First-principles data

monoclinic BaHfSb$_2$O$_8$ (C2/m)
functional: SevenNet-0+D3(BJ) (machine-learned potential)
K$_0$: 39 GPa

tetragonal ordered In$_{0.2}$Al$_{0.8}$Sb (I-4)
functional: HSEsol
theoretical bandgap: 1.68 eV

Li2RaGeSe4 (I-42m)
functional: HISS
theoretical direct band gap: 2.797 eV

trigonal vanadium titanium tin carbide (VTiSn$_2$C$_4$) (P3m1)
functional: DFT (r2SCAN)
formation energy from the elements: 0.38 eV atom⁻¹

wolframite-type GaTaO$_4$ (P2/c), +1.2% biaxial strain in the (001) plane
functional: hybrid DFT (HSE06)
theoretical bandgap: 5.18 eV
lab value: unstrained GaTaO4 (P2/c): band gap 4.61 eV (powder, diffuse reflectance)

triclinic indium iron fluoride (InFeF$_6$) (P-1)
functional: DFT (r2SCAN)
magnetic moment per atom: 0.00 Bohr magnetons per atom

CoPt3 (Pm-3m)
functional: DFT-PBEsol
density of states within about 0.2 eV of the Fermi energy: 1.368 states/eV per atom
average electron speed at the Fermi level: 3.235 10⁵ m/s
DOS spin polarization near E$_F$: -38.78 %
largest single-site spin moment (m$_{max}$): 1.944 μ_B
lab value: ordered moment 1.64 μB (L1_2 ordered, for Co, bulk, chemically ordered, polarized neutron scattering)

tetragonal magnesium lanthanum ruthenium germanide (MgLaRu$_2$Ge$_2$) (P4mm)
functional: hybrid DFT (HSE06)
theoretical bandgap: 0.00 eV

MnFe2Ni3 (P4/mmm)
functional: PET-OMat-S (machine-learned potential)
remark: without LO-TO splitting
highest optical phonon frequency at Γ: 255 cm-1

Ti4WV3C4 (R3m)
functional: hybrid DFT (HSE06)
theoretical bandgap: 0.00 eV

orthorhombic ordered Sc$_{0.5}$Al$_{0.5}$N (Pmc2$_1$), -0.75% uniaxial strain along [010]
functional: DFT-PBEsol
cell length a: 3.395 angstrom
D$_{calc}$: 3.535 g cm⁻³
average nearest-neighbor distance: 1.934 angstrom
shortest bond length from Al to its first coordination sphere: 1.869 angstrom
maximum distance from Al to its first-shell neighbors: 1.960 angstrom

tetragonal Ir$_3$In$_2$Al intermetallic (P4/mmm)
functional: DFT-PBEsol
min. optical phonon freq. at Γ (imag. as negative): 63.02 cm-1

cubic NiAg$_3$ intermetallic (Pm-3m)
functional: hybrid DFT (HSE06)
formation energy from the elements: 0.23 eV atom⁻¹

tetragonal VMo$_3$ intermetallic (P4/mmm)
functional: hybrid DFT (HSE06)
remark: without LO-TO splitting
highest optical phonon frequency at Γ: 300 cm-1

B19 MoIr
functional: DFT (r2SCAN)
min. optical phonon freq. at Γ (imag. as negative): 93.87 cm-1

monoclinic CdIn$_2$Se$_2$Te$_2$ (C2)
functional: DFT (r2SCAN)
D$_{calc}$: 5.435 g cm⁻³
average nearest-neighbor distance: 2.683 angstrom
cell length a: 8.630 angstrom
b: 12.01 angstrom
c-axis length: 6.166 angstrom
conventional unit cell angle β: 133.8 deg

tetragonal K$_2$CdGeTe$_4$ (I-4)
functional: r²SCAN+SOC
electron band mass: 2.40 m₀

trigonal SnGePb (P3m1)
functional: DFT (LDA)
mean atomic volume: 30.4 Å3/atom

Cu3SbS4 (P-43m)
functional: DFT (LDA)
formation energy from the elements: -0.35 eV atom⁻¹
lab value: Cu3SbS4 (I-42m): formation enthalpy -248 kJ/mol (powder, 298 K, EMF)

CdI2-type HfSe$_2$, -0.5% uniaxial strain along [11-20]
functional: HSE06+D3(BJ)
theoretical bandgap: 1.09 eV
lab value: unstrained HfSe2 (P-3m1): band gap 1.1 eV

orthorhombic In$_6$PAs$_5$ (C222)
functional: DFT (LDA)
formation energy from the elements: -0.21 eV atom⁻¹

monoclinic V$_2$Pd$_8$NiRu intermetallic (C2/m), +2.4% uniaxial strain along [010]
functional: DFT (r2SCAN)
density of states within about 0.4 eV of the Fermi energy: 1.069 states/eV per atom
energy difference ΔE with respect to the unstrained lattice: 4.082 meV atom⁻¹
uniaxial stress (+ tensile, − compressive): 3.723 GPa

trigonal zinc telluride (ZnTe) (P3m1)
functional: DFT-PBEsol
mean atomic volume: 27.9 Å3/atom
lab value: ZnTe (F-43m): volume 28.22 Å³/atom (diffraction)

TaZr2S5Se (P3m1)
functional: r²SCAN+D3(BJ)
density of states within about 0.2 eV of the Fermi energy: 0.331 states/eV per atom
G$_{VRH}$: 24.47 GPa
Hill-averaged Young's modulus: 62.02 GPa
elastic stiffness coefficient c$_{11}$: 159.7 GPa
elastic stiffness coefficient c$_{12}$: 58.50 GPa
elastic stiffness coefficient c$_{13}$: 7.20 GPa